Crystal	Space group	Case	Theory	Remark	Result	measured
wurtzite AlSb	P63mc	-4.5% biaxial strain in the (0001) plane	DFT-PBE	-	cell volume per atom 28 Å³/atom	unstrained AlSb (F-43m): volume 28.86 Å³/atom (diffraction)
Tl3AsSe3	R3m, rhombohedral	-	DFT (LDA)	doubtful: it includes the strain energy of another functional's geometry	heat of formation -0.2 eV per atom	-
HgCdSSe	P3m1, trigonal	-	PBEsol+D3	-	cell volume per atom 26 Å³/atom	-
La3Ge2N3O4	I-4m2, tetragonal	-	r2SCAN+D3(BJ)	-	calculated VBM–CBM gap 0.9 eV	-
RbI	-	atomically thin sheet	DFT-PBEsol	-	electron affinity χ 1.6 eV	-
ZnIn2Se4	I-4	+2.25% biaxial strain in the (001) plane, other dimensions held	DFT-r2SCAN	-	E_strain 6.394 meV per atom; average of the two in-plane principal stresses (tension taken as positive) 1.572 GPa	-
Zr2Pb3O7	I4/mmm, tetragonal	-	WC	doubtful: it includes the strain energy of another functional's geometry	heat of formation -2.2 eV per atom	-
PbFCl-type PbFBr	-	in the unit cell of PbFCl	WC	-	hole conductivity effective mass (directional harmonic mean) 0.949 m_0	-
Y2Te2S	-	atomically thin sheet	PBE+rVV10L	-	ionization potential 5.7 eV	-
ZrHf	R-3m, rhombohedral	-	DFT-PBEsol	-	longitudinal sound speed in the polycrystalline material 3.866 km/s; polycrystalline transverse sound velocity 1.921 km/s; ΘD (elastic) 229.7 K	-
MgB2Cl8	P-3m1, trigonal	-	SevenNet-0+D3(BJ) (machine-learned potential)	without LO-TO splitting	highest phonon wavenumber at q = 0 (without LO–TO splitting) 748 cm^-1	-
K2GeBr6	P21/c	-	LAK	-	effective mass of electrons 0.54 m_0	-
Si3GeSn2	Imm2, orthorhombic	under biaxial strain of -2% in the (001) plane	RPBE	-	N(E) within ~0.2 eV of EF 0.097 states/eV per atom	-
SnTiSr2O6	Fm-3m, cubic	-	vdW-DF-C09	doubtful	hole conductivity effective mass (directional harmonic mean) 1.121 m_0	-
CuAuO	Cmme, orthorhombic	-	DFT-PBEsol	-	lowest optical phonon frequency at Γ (imaginary shown as negative) 48.24 cm^-1	-
Ag3Au	P-6m2, hexagonal	-	EAM (force field)	-	cell volume per atom 17 Å³/atom	-
TiWSe2Te2	P-6m2, hexagonal	under biaxial strain of +1.5% in the (0001) plane	PBE+rVV10L	doubtful: the average over energy may be far from the value at the Fermi level itself, and can even change the other way	N(E) within ~0.2 eV of EF 0.511 states/eV per atom	-
ZrSrN2	R-3m, rhombohedral	-	DFT-PBEsol	-	ρ 6.010 g/cm^3; average distance from each atom to its closest neighbor 2.353 angstrom; unit-cell edge length a 3.351 angstrom; unit-cell parameter c 17.63 angstrom; mean distance d_avg of the 6 nearest atoms from the Zr site 2.266 angstrom	a = 3.373, c = 17.676 Å (powder X-ray diffraction)
TiPt3Si4	Pm	-1.5% biaxial strain in the (001) plane	DFT-r2SCAN	doubtful: the average over energy may be far from the value at the Fermi level itself, and can even change the other way	N(E) within ~0.2 eV of EF 0.514 states/eV per atom	-
GaAlP2	P3m1	-	DFT-r2SCAN	-	cell volume per atom 20 Å³/atom	-
Ru2PbBaO6	P4/nbm, tetragonal	-	DFT-PBEsol	-	N(E) within ~0.4 eV of EF 0.626 states/eV per atom; near-EF spin polarization -9.18 %; highest spin moment of any atom 0.962 μ_B; energy relative to the ordered I-42m structure 4.814 meV per atom	-
La3Ta2N3O4	I-4m2	-0.75% uniaxial strain along [110]	PET-OMat-S (machine-learned potential)	-	cell volume per atom 14 Å³/atom	-
LaOCl	P4/nmm, tetragonal	in the unit cell of YOCl	DFT-PBE	without LO-TO splitting	highest phonon wavenumber at q = 0 (without LO–TO splitting) 505 cm^-1	-
Sr2ScTaO6	Pmm2	-	SevenNet-l3i5 (machine-learned potential)	-	lowest optical phonon frequency at Γ (imaginary shown as negative) -59.82 cm^-1	-
TaAlSr2O6	P4/mmm, tetragonal	-	rev-vdW-DF2	-	hole conductivity effective mass (directional harmonic mean) 1.262 m_0	-
nevskite (BiSe)	P-3m1	-3% biaxial strain in the (0001) plane	PBE+D3(BJ)	-	out-of-plane strain normal to (0001) 3.757 %	-
Ta2LiKO6	R32, rhombohedral	-	DFT-PBEsol	-	heat of formation -2.7 eV per atom	-
TiWO4	Imm2, orthorhombic	+3.6% biaxial strain in (001), no Poisson relaxation	r2SCAN+D3(BJ)-ATM	-	N(E) within ~0.2 eV of EF 0.349 states/eV per atom	-
Ti3Fe5	Im-3m	-3% biaxial strain in the (001) plane	DFT-PBEsol	doubtful	E_strain 27.87 meV per atom	-
Zn4Hg4S5Se3	Cm, monoclinic	-	DFT-PBE	doubtful: it includes the strain energy of another functional's geometry	heat of formation -0.5 eV per atom	-
rutile (TiO2)	-	-	DFT-PBEsol	-	ρ 4.279 g/cm^3; average distance from each atom to its closest neighbor 1.943 angstrom; unit-cell edge length a 4.592 angstrom; unit-cell parameter c 2.940 angstrom; mean distance d_avg of the 6 nearest atoms from the Ti site 1.954 angstrom	density 4.2 g/cm³ (rutile, 293 K), a = 4.59 Å (tP6)
AlGaO3	R3c, rhombohedral	+1% biaxial strain in (0001), no Poisson relaxation	PET-MAD-S 1.6 (machine-learned potential)	-	E_strain 3.378 meV per atom; average of the two in-plane principal stresses (tension taken as positive) 5.812 GPa	-